{"compound": "LaNbS4", "space_group": "C2/c", "method": "PBEsol", "remark": "without LO-TO splitting", "maximum zone-center phonon frequency (no LO-TO splitting) [1/cm]": 416}
{"compound": "tetragonal ordered AlP₀.₅As₀.₅", "space_group": "#122", "method": "LDA", "remark": "without LO-TO splitting", "maximum zone-center phonon frequency (no LO-TO splitting) [1/cm]": 430}
{"compound": "cubic InB₃N₄", "space_group": "#215", "method": "PET-OMat-S (machine-learned potential)", "remark": "without LO-TO splitting", "maximum zone-center phonon frequency (no LO-TO splitting) [1/cm]": 952}
{"compound": "rock-salt YSe", "space_group": "#225", "method": "PBE", "remark": "without LO-TO splitting", "maximum zone-center phonon frequency (no LO-TO splitting) [1/cm]": 200}
{"compound": "trigonal InGaAsP₃", "space_group": "#156", "method": "PET-OMAD-S (machine-learned potential)", "remark": "without LO-TO splitting", "maximum zone-center phonon frequency (no LO-TO splitting) [1/cm]": 349}
{"compound": "antifluorite Li2S", "space_group": "Fm-3m", "system": "+4.5% shear strain between [110] and [001]", "method": "PBEsol", "remark": "without LO-TO splitting", "maximum zone-center phonon frequency (no LO-TO splitting) [1/cm]": 393, "measured": "unstrained Li2S (Fm-3m): highest zone-centre phonon 373 cm⁻¹ (powder, Raman spectroscopy)"}
{"compound": "hexagonal NbWCo₆", "space_group": "#187", "method": "MACE-MPA-0 (machine-learned potential)", "remark": "without LO-TO splitting", "maximum zone-center phonon frequency (no LO-TO splitting) [1/cm]": 265}
{"compound": "tetragonal IrHg₂", "space_group": "#123", "method": "PBEsol", "remark": "without LO-TO splitting", "maximum zone-center phonon frequency (no LO-TO splitting) [1/cm]": 188}
{"compound": "trigonal ordered Ta₀.₅Nb₀.₅C", "space_group": "#164", "method": "SevenNet-0 (machine-learned potential)", "remark": "without LO-TO splitting", "maximum zone-center phonon frequency (no LO-TO splitting) [1/cm]": 572}
{"compound": "wurtzite InN", "space_group": "P63mc", "method": "PBEsol", "remark": "without LO-TO splitting", "maximum zone-center phonon frequency (no LO-TO splitting) [1/cm]": 560, "measured": "InN (F-43m): highest zone-centre phonon 457 cm⁻¹ (film, Raman scattering)"}
{"compound": "tetra-auricupride (AuCu)", "system": "+1.5% biaxial strain in the (001) plane, other dimensions held", "method": "PBEsol", "remark": "without LO-TO splitting", "maximum zone-center phonon frequency (no LO-TO splitting) [1/cm]": 189}
{"compound": "CsCl-type ZrRu", "system": "-1.5% biaxial strain in the (001) plane", "method": "WC", "remark": "without LO-TO splitting", "maximum zone-center phonon frequency (no LO-TO splitting) [1/cm]": 200}